Computed values

According to PET-OMat-S+D3(BJ) (machine-learned potential), In8P3As5 in #6 (-2% isotropic strain within the (001) plane) has a volume per atom of 26.7 Å^3/atom.

At the PBE level, α-gallium orthophosphate in #152 (+2.4% isotropic strain within the (0001) plane) shows a volume per atom of 14.1 Å^3/atom. In the lab, unstrained GaPO4 (P3121) shows a volume of 12.74 Å³/atom (293 K, diffraction).

At the PET-OMat-S (machine-learned potential) level, CSi3 in P3m1 shows a volume per atom of 14.8 Å^3/atom.

According to PET-OMAD-S (machine-learned potential), PtRuNi2Si4 in Pm (-0.8% biaxial strain in the (001) plane) has a volume per atom of 13.0 Å^3/atom.

At the PET-OMAD-S (machine-learned potential) level, thallium(I) hexafluorosilicate in #225 (-2% isotropic strain within the (111) plane) shows a volume per atom of 16.4 Å^3/atom.

According to LDA, Rh in Fm-3m has a volume per atom of 13.3 Å^3/atom. As measured, it has a volume of 13.75 Å³/atom (diffraction).

At the PBE level, Tl3SbCl6 in #225 shows a volume per atom of 36.2 Å^3/atom.

According to r2SCAN, L10 FeNi in #123 ([110] axis strained uniaxially by -1%) has a volume per atom of 11.1 Å^3/atom. In experiments on unstrained FeNi (P4/mmm), the volume is 11.49 Å³/atom (diffraction).

According to PBEsol, CdSiN2 in #156 (at p = 3 GPa) has a volume per atom of 11.9 Å^3/atom.

At the MACE-MPA-0 (machine-learned potential) level, lithium chromate in #63 shows a volume per atom of 11.5 Å^3/atom. When Li2CrO4 (R-3) is measured, the volume is 12.68 Å³/atom (diffraction).

At the PBEsol level, Li3Zn in Fm-3m shows a volume per atom of 15.8 Å^3/atom.

At the PBE level, Zn8S2Se3Te3 in #6 shows a volume per atom of 24.9 Å^3/atom.

According to Stillinger-Weber (force field), Zn4S2SeTe in #156 has a volume per atom of 23.0 Å^3/atom.

At the PBE level, Nd2MnGe2P in Pnnm shows a volume per atom of 21.2 Å^3/atom.

At the PBEsol level, antifluorite silver(I) telluride shows a volume per atom of 23.9 Å^3/atom. Experiment gives Ag2Te (P21/c) a volume of 22.58 Å³/atom (295 K, diffraction).

According to MACE-MPA-0+D3(BJ) (machine-learned potential), Sc5InN6 in #12 has a volume per atom of 11.4 Å^3/atom.